First-principles data

Task: estimate the r2SCAN+D3(BJ)-ATM+SOC result for a neutral N-on-C antisite in Nb4MoCN4 [P3m1] (40-atom cell).
Answer: density of states N(E) averaged over approximately E_F ± 0.4 eV 0.136 states/eV per atom

Task: estimate the AM05 result for tetragonal CaGa₂Ge [P4/mmm].
Answer: density of states N(E) averaged over approximately E_F ± 0.4 eV 0.418 states/eV per atom

Q: What does MGGAC give for V substituting for Zr in Na2ZrTeO6 [R-3] (1 in 4)?
A: The optical reflectance for 589 nm light is 11.57 %, the index of refraction n for 589 nm light is 2.024, the extinction coefficient at 589 nm is 0.101, the index of refraction n for 193 nm light is 2.081 and the extinction coefficient at 193 nm is 0.793.

Task: estimate the r²SCAN result for a neutral Ga vacancy in Cr2GaSe4 [Fd-3m] (28-atom cell).
Answer: density of states N(E) averaged over approximately E_F ± 0.4 eV 0.131 states/eV per atom, spin polarization around the Fermi energy 62.65 %, cell spin magnetic moment 24.57 μB and largest atomic spin magnetic moment 3.198 μB

Task: estimate the PBEsol result for a nitrogen atom occupying a boron lattice site (N_B) in tetragonal ditungsten boride [I4/mcm] (1 out of 8).
Answer: substitution energy E_sub 2.61 eV

Q: What does PBEsol give for tetragonal CaSc₄Ga₅ [P4/mmm]?
A: The formation energy from the elements is -0.60 eV/atom.

Q: What does MS0 give for Hf substituting for Ni in NiTa2O6 [P42/mnm] (1 in 4)?
A: The cell spin magnetic moment is 4 μB and the largest atomic spin magnetic moment is 1.570 μB.

Q: What does r²SCAN give for the (001) orthorhombic CrPdAs surface [Pnma] (15.1 Å thick film)?
A: The work function Φ is 4.52 eV.

Task: estimate the PBEsol result for the (112̄0) rhombohedral BaIrIn₂ surface [R3m] (9.3 Å thick film).
Answer: calculated band gap 0.00 eV

Q: What does v2-sregTM give for a cobalt atom occupying a nickel lattice site (Co_Ni) (next to 12 Ni) in tetragonal CrNi₃ [P4/mmm] (1 out of 27)?
A: The density of states N(E) averaged over approximately E_F ± 0.4 eV is 1.294 states/eV per atom, the spin polarization around the Fermi energy is -20.75 % and the largest atomic spin magnetic moment is 1.820 μB.

Task: estimate the PBEsol result for the (110) tetragonal CrRh₈ surface [I4/mmm] (11.3 Å thick film).
Answer: density of states N(E) averaged over approximately E_F ± 0.2 eV 1.239 states/eV per atom

Task: estimate the r2SCAN+D3(BJ)-ATM result for a tellurium atom occupying an iodine lattice site (Te_I) in γ-silver sulfide iodide (1 out of 9).
Answer: cell spin magnetic moment 1 μB and largest atomic spin magnetic moment 0.195 μB

Q: What does PBEsol give for ZnCdSn2Sb4 [I-4]?
A: The Hill shear modulus is 20.48 GPa, the Young's modulus (Voigt–Reuss–Hill average) is 53.36 GPa, the maximum zone-centre phonon frequency ω_max of the modelled cell is 189.2 cm-1, the mixing enthalpy with respect to I4̄2d ZnSnSb₂ and I4̄2d CdSnSb₂ is 3.453 meV atom⁻¹, the Poisson's ratio from the Hill-averaged bulk and shear moduli is 0.303 and the polycrystalline longitudinal sound velocity is 3.552 km s⁻¹.

As measured, Cs2NaFeCl6 (Fm-3m) has an optical gap of 2.48 eV (at 90 K, by optical absorption, on a single crystal).
Q: What does mBEEF give for cubic cesium sodium iron chloride?
A: The calculated band gap is 1.65 eV.

Q: What does PBEsol+U give for orthorhombic CaFeGaO₄ [Cmcm]?
A: The largest atomic spin magnetic moment is 4.131 μB.

Task: estimate the rVV10 result for a two-dimensional crystal of monoclinic TeSe₂ [C2] (layer count 5).
Answer: IP 5.15 eV

Task: estimate the HSE06 result for a (110) film of MnPd4Cu4 (about 11 Å thick (on the ordered crystal's own axes), with Au for the outermost Cu).
Answer: work function Φ 4.98 eV

Q: What does HISS give for a neutral O interstitial in BaGa2Si2 [Cmcm] (30-atom cell)?
A: The density of states N(E) averaged over approximately E_F ± 0.4 eV is 0.089 states/eV per atom.

Task: estimate the HSE06 result for the (100) monoclinic Ta₃WMo surface [C2/m] (13.1 Å thick film) (remark: doubtful: it includes the strain energy of another functional's geometry).
Answer: specific surface energy 3.36 J m⁻²

Q: What does r²SCAN give for orthorhombic Ni₂PtAgCu₄ [Pmm2]?
A: The density of states N(E) averaged over approximately E_F ± 0.4 eV is 0.774 states/eV per atom, the Hill shear modulus is 60.47 GPa, the Young's modulus (Voigt–Reuss–Hill average) is 162.9 GPa, the mixing enthalpy with respect to Pmm2 Ni₃AgCu₄ and Pmm2 Pt₃AgCu₄ is -16.54 meV atom⁻¹, the Poisson's ratio from the Hill-averaged bulk and shear moduli is 0.347 and the polycrystalline longitudinal sound velocity is 4.790 km s⁻¹.

Q: What does MS1 give for a slab model of the (112̄0) surface of BaGeAs (roughly 9 Å in thickness, outermost As sites occupied by Sb)?
A: The work function Φ is 3.22 eV.

Task: estimate the HISS result for the (101̄0) trigonal Ti₆N₂O surface [P3̄1m] (17.8 Å thick film).
Answer: calculated band gap 0.00 eV

Task: estimate the SOGGA11 result for tetragonal Pd₉Ni₂Te [P4/mmm].
Answer: density of states N(E) averaged over approximately E_F ± 0.4 eV 1.416 states/eV per atom, spin polarization around the Fermi energy -29.01 % and largest atomic spin magnetic moment 0.729 μB

Task: estimate the PBEsol result for the (101) surface of Mg3Au2In [P4/mmm] (6.3 Å film).
Answer: density of states N(E) averaged over approximately E_F ± 0.2 eV 0.463 states/eV per atom